formula & symmetry & system & method & remark & result & experiment \\
\hline
hexagonal AlSc$_{2}$ & P6$_{3}$/mmc & - & r²SCAN0 & - & ΔH$_{f}$ -0.38 eV/atom & - \\
cadmium chromium sulfide thiospinel & - & - & B3LYP & - & a-axis lattice constant 10.427 angstrom & a = 10.21 Å (spinel) \\
monoclinic AuAgTe$_{4}$ & P2/c & - & B3LYP & - & computed E$_{g}$ 0.71 eV & band gap = 0 eV (metallic, no gap) \\
Cu12Sb4S13 & I-43m & - & r²SCAN+D3 & - & a-axis lattice constant 10.228 angstrom & a = 10.327 Å (tetrahedrite) \\
inverse spinel cobalt ferrite & Imma & - & rev-vdW-DF2 & - & ΔH$_{f}$ -1.29 eV/atom & CoFe2O4 (cubic, Fd-3m): formation enthalpy = -1088.7 kJ/mol (298 K) \\
CeCoIn5 & P4/mmm, No. 123 & - & r²SCAN+D3 & - & spin moment at the Ce site 0.96 Bohr magnetons; spin moment at the Co site 0.96 Bohr magnetons & - \\
rock salt lead telluride & Fm-3m & - & AM05 & - & ΔH$_{f}$ -0.37 eV/atom & formation enthalpy = -70.6 kJ/mol, or -0.366 eV per atom (at 298 K) \\
LuCo3B2 & P6/mmm & - & vdW-DF3-opt2 & - & volume 10.5 Å³ per atom & volume = 10.77 Å³/atom (diffraction) \\
NdAlO3 & R-3c & - & BLYP & - & high-frequency dielectric constant ε$_{∞}$ 4.43 & - \\
C15 Co$_{2}$Ta & - & - & HSE06 & - & volume 13.6 Å³ per atom & volume = 12.59 Å³/atom (diffraction) \\
tetragonal ammonium dihydrogen arsenate & I-42d & - & r2SCAN & - & high-frequency dielectric constant ε$_{∞}$ 2.47 & - \\
chalcopyrite copper gallium telluride & - & - & PBE0 & - & G$_{iso}$ 27.4 GPa; Young's modulus (isotropic average) 70.0 GPa; Poisson coefficient ν in the isotropic approximation 0.279; C11 76.3 GPa; C12 40.0 GPa; C13 41.1 GPa & Young's modulus = 60.4 GPa (chalcopyrite, ultrasound) \\
cubic boron nitride & F-43m & - & rev-vdW-DF2 & without LO-TO splitting & highest-frequency Γ mode without LO–TO splitting 1032 cm⁻¹ & highest zone-centre phonon = 1055 cm⁻¹ (zinc blende, UV Raman) \\
NbMn2 & P63/mmc & - & r²SCANh & - & spin moment at the Nb site 0.09 Bohr magnetons; spin moment at the Mn site 3.69 Bohr magnetons & - \\
rock-salt EuSe & Fm-3m & - & HSE06 & of the electrons alone, at long wavelengths & refraction index 2.46; linear birefringence 0.000 & refractive index = 2.4 (mid-infrared) \\
chalcopyrite ZnSnAs2 & I-42d & - & r²SCAN0 & - & C33 103 GPa; C44 50.5 GPa; C66 50.2 GPa & - \\
triclinic copper tungstate & - & - & r²SCANh & - & spin moment at the Cu site 0.74 Bohr magnetons & ordered moment = 0.67 μB (for Cu) \\
aragonite-type lead carbonate & - & - & BEEF-vdW & - & volume 14.4 Å³ per atom & volume = 13.54 Å³/atom (diffraction) \\
rock salt potassium chloride & - & - & r²SCAN+D3 & - & high-frequency dielectric constant ε$_{∞}$ 2.27 & electronic permittivity = 2.2 (298 K) \\
monoclinic Pb$_{4}$B$_{2}$O$_{10}$S & P2$_{1}$/c & r²SCAN-relaxed geometry & LC-ωPBE & - & computed minimum direct band gap 9.33 eV & band gap = 4.03 eV (monoclinic) \\
orthorhombic neodymium scandate & Pnma & - & revPBE+D3 & of the electrons alone, at long wavelengths & refraction index 2.21; linear birefringence 0.0606 & NdScO3 (Pnma): refractive index = 2.15 (film, ellipsometry at 400 nm) \\
tetragonal Ga$_{5}$Ba$_{4}$LiSe$_{12}$ & P-42$_{1}$c & - & SCAN & - & ΔH$_{f}$ -1.38 eV/atom & - \\
tetragonal CdTl$_{4}$I$_{6}$ & P4/mnc & - & optB86b-vdW & - & a-axis lattice constant 9.143 angstrom; cell parameter along the c axis 9.655 angstrom & a = 9.232, c = 9.601 Å (293 K, diffraction) \\
antifluorite Rb2O & Fm-3m & - & r²SCANh & - & computed E$_{g}$ 2.53 eV & - \\